Simulation summary

Within r2SCAN+rVV10, tetragonal ordered CdSn<sub>0.5</sub>Si<sub>0.5</sub>As<sub>2</sub> (I-4) is found to have a shear modulus of 29 GPa and a Young's modulus of 76 GPa. monoclinic Cu<sub>2</sub>HgGeTe<sub>2</sub>S<sub>2</sub> (C2) was studied in r2SCAN+rVV10, where its elongation of the equilibrium shape equals 1.01, its flatness of the equilibrium shape equals 1.07, its share of the equilibrium shape on its main form of face equals 23 %, its mean surface energy of the equilibrium shape equals 0.493 J/m², its formation energy of a 5 nm particle equals -0.137 eV per atom and its sphericity of the equilibrium shape equals 0.95. Zn5Te4Se (I-4) was studied in r2SCAN+rVV10, where its formation energy equals -0.58 eV/atom. rhombohedral Sc<sub>2</sub>S (R-3m) was studied in r2SCAN, where its density equals 3.28 g/cm³, its energy above competing phases equals 47 meV/atom, its cohesive energy equals 5.04 eV/atom and its states at Fermi level equals 0.71 per eV per atom. A (101)-oriented surface of triclinic Pd<sub>13</sub>B<sub>2</sub> (P-1) was studied in r2SCAN, where its work function equals 4.59 eV. α-AgVO<sub>3</sub> (spin polarisation off) was studied in r2SCAN, where its volume equals 14.4 Å³/atom. In the lab, AgVO3 (C2/c) shows a volume of 14.08 Å³/atom (diffraction). orthorhombic La<sub>16</sub>CoNi<sub>11</sub>Rh<sub>4</sub> (Fmm2) (spin polarisation off) was studied in r2SCAN, where its formation energy equals -0.37 eV/atom. orthorhombic Hf<sub>3</sub>SnC (Cmcm) was studied in r2SCAN, where its shear modulus equals 83 GPa and its Young's modulus equals 208 GPa. Within r2SCAN, monoclinic RbAgS<sub>3</sub> (C2/c) is found to have a bulk modulus of 16 GPa. Within r2SCAN, orthorhombic NiFeGaO<sub>4</sub> (Imma) is found to have a largest atomic moment of 3.64 μB, a magnetisation of 0.49 T and a lead of parallel spins over the best other order of -165 meV per magnetic atom. Within r2SCAN, a (21-30)-oriented surface of hexagonal GdNi<sub>2</sub>Zn<sub>3</sub> (P6/mmm) is found to have a surface energy of 1.49 J/m2. orthorhombic CaPd<sub>2</sub>Cu<sub>3</sub> (Cmmm) was studied in r2SCAN, where its magnetic moment equals 0.00 μB/atom. A (0001)-oriented surface of 4H-NbSe<sub>2</sub> (P-6m2) was studied in r2SCAN+rVV10, where its surface energy equals 0.19 J/m2. Within r2SCAN, InGa2Te3 (C2/m) is found to have an electronic permittivity by r2SCAN of 8.73. The (110) surface of Lu2Ir3B6 (Cmmm) was studied in r2SCAN, where its work function equals 4.81 eV. orthorhombic V<sub>2</sub>Te<sub>2</sub>O<sub>9</sub> (Fdd2) was studied in DD-r2SCANH with spin-orbit coupling, where its computed band gap equals 4.13 eV. In experiments on it, the optical gap is 2.0 eV (roughly, from the cutoff near 620 nm, at an unstated temperature, by optical transmission, on a single crystal). chalcopyrite AgAlTe<sub>2</sub> was studied in r2SCAN with spin-orbit coupling, where its overall share of the valence edge's spins on one axis in r2SCAN equals 50 %, its spin splitting at the conduction edge in r2SCAN equals 0.000 meV, its linear coefficient of the conduction edge's spin splitting in r2SCAN equals 0.06 eV Å, its share of Rashba's pattern in the conduction edge's spins in r2SCAN equals 0.00 %, its share of the conduction edge's spins on one axis in r2SCAN equals 50 % and its overall share of the conduction edge's spins on one axis in r2SCAN equals 50 %. A (210)-oriented surface of cubic ordered In<sub>0.25</sub>Ga<sub>0.75</sub>As (P-43m) was studied in r2SCAN+rVV10, where its surface energy equals 0.97 J/m2. Within r2SCAN, the (111) surface of Ga15Mo8BO48 (Fmm2) is found to have a surface energy of 0.53 J/m2. Within r2SCAN+rVV10, cubic ordered GaSb<sub>0.875</sub>As<sub>0.125</sub> (F-43m) is found to have a shear modulus of 36 GPa and a Young's modulus of 88 GPa. Within r2SCAN, rock-salt AgF (Fm-3m) (spin polarisation off) is found to have a density of 7.07 g/cm³, a cohesive energy of 3.01 eV/atom and a states at Fermi level of 0.055 per eV per atom. Experimentally, AgF (Fm-3m) has a cohesive energy of 136 kcal/mol, or 2.95 eV per atom (six-coordinate structure). Experimentally, AgF (rock salt (B1), Fm-3m) has a density of 7.076 g/cm³. wurtzite-derived Zn<sub>3</sub>MoN<sub>4</sub> was studied in derived from a search for surface states (r2SCAN) (remark: may differ on a face or cut of like energy), where its share of the crystal's semilocal gap that the face keeps equals 91 %. tetragonal Sr<sub>3</sub>Ge<sub>2</sub>O<sub>7</sub> (I4/mmm) was studied in derived from HSE06, and from the study of self-trapping (r2SCAN+rVV10, with the carrier's self-interaction removed), with any spin-orbit correction, where its computed band gap, with any spin-orbit shift, less the depth of the self-trapped hole's level equals 2.06 eV. Within r2SCAN+rVV10, tetragonal SrBeSbH (P4/nmm) is found to have a density of 4.68 g/cm³, an energy above competing phases of 173 meV/atom and a cohesive energy of 3.31 eV/atom.